Compound & Symmetry & System & Functional & Remark & Result & observed \\
\hline
gaseous IrHF2⁺ & - & quartet, cation of: difluorohydridoiridium & ωB97X-D3(BJ) & - & harmonic frequency ω_1 (of 6 modes, lowest first) 159 cm⁻¹; harmonic frequency ω_2 (of 6 modes, lowest first) 191 cm⁻¹; harmonic frequency ω_3 (of 6 modes, lowest first) 684 cm⁻¹; harmonic frequency ω_4 (of 6 modes, lowest first) 783 cm⁻¹; harmonic frequency ω_5 (of 6 modes, lowest first) 797 cm⁻¹; harmonic frequency ω_6 (of 6 modes, lowest first) 2390 cm⁻¹ & - \\
isolated Co⁰–Rb⁰ atom pair & - & minimum-energy electronic state among those found & scalar-relativistic r²SCAN & - & gap from the lowest to the next electron configuration found with the atoms 1.6 Å apart 0.05 eV; gap from the lowest to the next electron configuration found with the atoms 1.8 Å apart 0.84 eV; gap from the lowest to the next electron configuration found with the atoms 2 Å apart 0.67 eV; gap from the lowest to the next electron configuration found with the atoms 2.2 Å apart 0.33 eV; gap from the lowest to the next electron configuration found with the atoms 2.4 Å apart 0.19 eV & - \\
Sn at the Σ3 (110) twist grain boundary in bcc Mo & - & one solute atom per 0.84 nm² & DFT-PBEsol & only its sign in r2SCAN was checked against measurements & Rice-Wang change in cleavage work per impurity atom (negative when embrittling), impurity at its minimum-energy site on either cleaved surface -2.21 eV & - \\
(0001)-oriented β-Si3N4 with 6.0 NH2 and 6.0 NH surface species per nm² & - & gain peak (mostly the antisymmetric N-H stretch of weakly hydrogen-bonded NH2 bonded to Si) in the infrared difference spectrum (after less before, reacting groups only, field normal to the surface, 20 cm-1 line width) of the step N-H* + Hf(MeCp)2Me(OMe) → N-Hf(MeCp)2(OMe)* + CH4, 1.5 nm² surface cell & r²SCAN+rVV10 & not checked against measurements; the product may have lower forms & ΔI_IR gained per cell (equal-height single line) 14 km/mol & - \\
indium gallium zinc oxide & R3m & fluorine at an interstitial site, ordered approximant, net defect charge -1 e, 1×10²⁶ defects/m³, e-ph scattering omitted & HSE06 (partly with r²SCAN force constants) + T-matrix and Boltzmann transport & the same calculation in r2SCAN missed its lab check on dopants that give free carriers; the defect's scattering is probably a little low; the real, disordered material conducts heat much less well & lattice thermal conductivity perpendicular to the c axis at 300 K 23.1 W/m·K; κ_L ∥ c at 300 K 17.4 W/m·K & - \\
Ru(dmbd)(CO)3 adsorbed on Ru(0001) precovered with 3.8 NH per nm² & - & 1.59 nm² cell, dmbd: 2,3-dimethylbutadiene & rev-vdW-DF2 & this method missed its lab check on clean surfaces; a ligand is bound by another atom than usual; an adsorbed state may be short-lived & change in adsorption energy relative to the clean surface (positive = weaker binding) 0.64 eV & - \\
the gas-phase reaction cyclo[C(CH(CH3)2)CH2CH2CH(CH3)CH2CH] → cyclo[C(CH(CH3)2)CHCH2CH(CH3)CHCH] + H2 & - & - & RPBE//PBE0-D3(BJ) & the same calculation in ωB97M-V missed its lab check on main-group barriers & transition-state enthalpy relative to reactants at 298 K, one step 227.0 kJ/mol & - \\
reaction Rh(CH2CHCH2)3(g) + AlCl3(g) + 3 H2(g) → RhAl(s) + 3 CH3CHCH2(g) + 3 HCl(g) & - & - & ωB97M(2) with measured sublimation enthalpies and rev-vdW-DF2's formation energy of the solid & the same calculation in ωB97M-V missed its lab check & reaction enthalpy at 298 K -0.77 eV & - \\
m-hafnia & - & tin-for-hafnium substitution, spin magnetic moments of 1 and 0 μB in charge states +1 and 0, respectively & DD-r²SCAN & such values missed their lab check & effective phonon frequency ħΩ for charge state +1 in the +1/0 configuration coordinate diagram 27 meV; Franck–Condon relaxation energy in charge state 0 after a vertical transition from charge state +1 1.33 eV; Huang-Rhys parameter for charge state 0, from the relaxed geometry of charge state +1 39; effective phonon frequency ħΩ for charge state 0 in the +1/0 configuration coordinate diagram 29 meV; emission FWHM at 0 K for electron capture in charge state +1 0.55 eV & - \\
bare (100) face of TiN & - & reaction [C4H9S]* + Ru(PhEt)(Et-chd) → [C4H9S]Ru(PhEt)* + Et-chd (Ru(PhEt)(Et-chd) = (1-ethyl-1,4-cyclohexadiene)(ethylbenzene)ruthenium) at a full inhibitor layer of butanethiol (bound by BuSH → C4H9S* + ½ H2; 5.6 per nm²), surface cell area 1.78 nm² & r²SCAN+rVV10 & not checked against measurements; from a constrained structure, not a true saddle; its electronic state is in doubt; the reference layer relaxed to a lower form & transition-state level, with the zero of energy at the separated reactants 5.94 eV; activation energy from the adsorbed state 6.46 eV & - \\
wurtzite AlN co-doped with Ca (12.5% of cation sites) and Zr (12.5% of cation sites) & - & 0 GPa, Al36Ca6Zr6N48 quasirandom supercell, single configuration & r²SCAN+rVV10 & - & Bader charge of Al (average) 2.49 e; Bader charge of Zr (average) 2.28 e; Bader charge of Ca (average) 1.43 e; Bader charge of N (average) -2.33 e & - \\
the reaction O2* → 2 O* on Ir(111) precovered with 1.9 CH2CHCH2 per nm² & - & 1.03 nm² cell & r²SCAN+rVV10//rev-vdW-DF2 & not checked against measurements & reaction energy E_rxn, non-interacting separate adsorbates -2.35 eV & - \\
PSG with a 1:8 P:Si atomic ratio (modeled as Si32P4O74) & - & reaction P-O + H2 → P-H + H-O of one molecule with one P-O bond, attack on P bonded to 4 O, cleaving one typical 1.59 Å bond to O that bridges 2 P at 133° & transition-state theory on r²SCAN+rVV10 & not checked against measurements; the glass is a bond-switching model; the highest of 2 saddles; the H passes by way of another atom; a higher saddle may lie on the way; no tunnelling or back reaction & log₁₀(k_0/s⁻¹) at 900 °C, with the zero-point term absorbed into the prefactor k_0 10.7 & - \\
Ga-Zn-O in the amorphous phase (Ga:Zn at. ratio 1:2) & - & O atom (neighbours Ga at 1.85 Å (which has 3 O), Ga at 1.86 Å (4 O), Ga at 1.94 Å (4 O); 1.86 Å from the defect) at an O vacancy (charge +1; the missing O was bonded to 3 Ga; nearest metals Ga at 1.6 Å, Ga at 1.9 Å, Ga at 2.4 Å, Zn at 3.5 Å and Zn at 3.7 Å) & HSE06 on r²SCAN geometries & a learned potential made the glass; this form is never the stable one in HSE06 & s-channel spin population in the atom's projector augmented-wave sphere 0.009 electrons; atomic p spin population (PAW sphere) 0.062 electrons & - \\
low quartz (silica) & - & oxygen vacancy next to a silicon vacancy, charge 0, atom: O with 1 O at 1.49 Å and 1 Si at 1.70 Å, 1.3 Å from the defect & DFT-r2SCAN & the pair came apart as it relaxed & QTAIM atomic charge of O in the ground state -0.78 e; Bader charge difference Δq of O (defective minus pristine crystal) 0.84 e & - \\
a-In–Ga–Zn–O with cation ratio In:Ga:Zn = 1:3:6 & - & H atom (of a hydroxyl; nearest O at 1.002 and 1.61 Å; its O has Zn at 2.02 Å (which has 4 O), In at 2.20 Å (6 O), In at 2.26 Å (6 O)) at interstitial H (charge -1; as a hydroxyl; nearest metals Zn at 2.4 Å, Zn at 2.7 Å, In at 2.7 Å, In at 2.7 Å and In at 2.8 Å) & HSE06 on r²SCAN geometries & such values missed their lab check, which had only other elements; a learned potential made the glass; metals trap two of the electrons, and in HSE06 such forms are almost never as stable as charge +1; includes a lasting rearrangement of the glass & ²H C_Q 0.185 MHz; asymmetry parameter of the nuclear quadrupole interaction 0.04 & - \\
gaseous OsS2⁻ & - & doublet, anion of: osmium disulfide & ωB97X-D3(BJ) & - & harmonic frequency ω_1 (of 3 modes, lowest first) 78 cm⁻¹; harmonic frequency ω_2 (of 3 modes, lowest first) 528 cm⁻¹; harmonic frequency ω_3 (of 3 modes, lowest first) 540 cm⁻¹ & - \\
In substituting for one Al atom at a depth of 1.1 Å in Al-terminated Al3Ti(110) & - & - & RPBE on rescaled rev-vdW-DF2 geometries & the same calculation in rev-vdW-DF2 missed its lab check on pure metals; reference state: not fully relaxed & E_segr from a like site at 4.0 Å depth to this site (negative if exothermic) -0.43 eV & - \\
SiMe2(NMe2)2 adsorbed on bare α-Al2O3(0001) & - & coverage 0.73 per nm², intact & r²SCAN+rVV10 & at best metastable, as a reacted form is lower in r2SCAN+rVV10 & total Bader charge summed over the adsorbate atoms, net of nuclear charge 0.02 e; vacuum-level change caused by the adsorbate -1.09 eV & - \\
a-In–Ga–Zn–O with cation ratio In:Ga:Zn = 3:2:1 & - & In atom (neighbours O at 2.14, 2.15, 2.15, 2.19, 2.25 and 2.27 Å; nearest metal Zn at 2.97 Å; 2.95 Å from the defect) at interstitial H (charge 0; as H on metal; nearest metals Zn at 1.7 Å, Ga at 2.5 Å, In at 2.8 Å, Ga at 2.9 Å and In at 2.9 Å) & LAK on r²SCAN geometries & a learned potential made the glass; this form is never the stable one in HSE06 & s-channel spin population in the atom's projector augmented-wave sphere -0.002 electrons; atomic p spin population (PAW sphere) -0.003 electrons; n_d↑ − n_d↓ in the atom's PAW sphere 0.000 electrons & - \\
reaction Ru(acac)2(CO)2* → Ru(CH3C(O)CC(CH3)O)(acac)(CO)2* + H* on Ru/Si-terminated CsCl-type RuSi(110) & - & acac: acetylacetonate & harmonic transition-state theory on RPBE//rev-vdW-DF2 & - & log10 k_b (s⁻¹ per site, unit coverages) at 300 °C -4.6; log10 of the reactive sticking probability at 300 °C -36.5 & - \\
Si(100)-(2×1), with one OH and one H on each dimer, and every OH on the same side of the row & - & O atom (in CH2O2; bonded to C, and to Si of the surface) of reacted HCOOH (inserted into a surface Si-Si bond), coverage 0.85 per nm² & r²SCAN+rVV10 & other products may be lower & O-C bond distance 1.41 Å; O(adsorbate)-Si(surface) bond distance 1.65 Å; height above the topmost non-hydrogen atom of the adsorbate-free surface -0.4 Å & - \\
vapor-phase elimination of atomic Cl from AlF2Cl to give AlF2 & - & - & B2GP-PLYP-D3(BJ)//ωB97X-D3(BJ) & not checked against measurements & energy required to break the bond at T = 0 K 4.91 eV & - \\
breakdown of AlH(CH3)Cl already adsorbed on Al/Sc-terminated Al3Sc(111) into AlHCl* and CH3* & - & - & rev-vdW-DF2 & this method puts whole depositions too far uphill & reaction energy E_rxn, non-interacting separate adsorbates 0.09 eV & - \\
reaction Ir(CH2CHCH2)3(g) + 3/2 Al(CH3)2Cl(g) → IrAl(s) + 1/2 AlCl3(g) + 3 CH3CHCH2(g) + 3/2 C2H2(g) + 3/2 H2(g) & - & - & rev-vdW-DF2 & this method missed its lab check, putting depositions too far uphill & reaction energy without zero-point or thermal corrections 0.92 eV; free energy of reaction, ΔG_r, at 200 °C and a partial pressure of 1 bar for each gas -2.11 eV; free energy of reaction, ΔG_r, at 300 °C and a partial pressure of 1 bar for each gas -2.66 eV; free energy of reaction, ΔG_r, at 400 °C and a partial pressure of 1 bar for each gas -3.21 eV & - \\
H3O⁺-promoted acid hydrolysis of the Si-Cl bond of the halogen-etched Si model cluster SiH2(SiH3)-Cl in water & - & 3 added explicit waters, c(etchant) = 1 mol/L, along the associative path & r²SCAN-D4/SMD//B3LYP-D4 & this method missed its lab check; no saddle was found, so a constrained structure stands in for it; probably too high, as the hydronium must stay beside the bond & ΔG_TS1 relative to the sum of the isolated reactants (Si–O bond making, T = 25 °C) 54.4 kJ/mol & - \\
wurtzite GaN with Lu on 41.7% of the cation sites & - & stress-free, one quasi-random Ga28Lu20N48 cell, single domain & r²SCAN+rVV10 & this method missed its lab check & d33 19.6 pm/V; d31 -8.0 pm/V; d15 -4.1 pm/V; film piezoelectric modulus d33,f under substrate clamping, along c 9.53 pm/V & - \\
tungsten disilicide & I4/mmm & crystal structure: C11b & DFT-PBEsol & - & cell length a 3.203 Å; c-axis length 7.816 Å & a = 3.213, c = 7.83 Å (alpha, tetragonal MoSi2-type, 100 K, single crystal X-ray diffraction) \\
V_O plus 2 N replacing 2 neighboring O, near the a-HfO2/a-InGa3Zn2O8 heterointerface & - & 0.7 Å into the a-InGa3Zn2O8 from interface 1 & HISS & one site in one model; the defect moves or rebonds away from this site; includes a wider rearrangement of the stack; the same calculation in HSE06 missed its lab check & (+4/+3) charge transition level above the a-InGa3Zn2O8 VBM 2.31 eV & - \\
4H-silicon carbide & - & oxygen-for-carbon substitution next to an oxygen-for-carbon substitution, 4H polytype, charge +2, on the C site with 4 Si at 1.88 to 1.90 Å, atom: O with 3 Si at 1.80 to 1.83 Å, part of the defect & HSE06 ΔSCF on r²SCAN geometries & such values missed their lab check & O 1s core-level binding energy shift relative to substitutional O on the C site in charge state +2 -0.60 eV & - \\
elementary step *NH2 → *NH + *H on tetragonal-phase MoSi2(110) with mixed Mo/Si termination & - & - & RPBE//rev-vdW-DF2 & not checked against measurements & reaction energy E_rxn, non-interacting separate adsorbates -0.12 eV & - \\
gaseous C2F5Br & - & name: bromopentafluoroethane & r²SCAN-D4//ωB97X-D3(BJ) & - & adiabatic ionization energy (AIE) 11.12 eV & - \\